Simulation summary

1. ordered Hf$_{0.25}$Zr$_{0.25}$Ti$_{0.5}$Se$_2$ (Pm, No. 6): DFT (PBE) volume 22 Å³ per atom
2. CoNiO$_3$ (R-3, No. 148): CHGNet 0.3.0 (machine-learned potential) volume 9 Å³ per atom
3. Co3PtNi3 (R3m), -1% uniaxial strain along [0001]: DFT (PBEsol) volume 11 Å³ per atom
4. LiCu$_2$P$_2$ (I4/mmm, No. 139): DFT-LDA volume 14 Å³ per atom [lab value: volume 14.43 Å³/atom (diffraction)]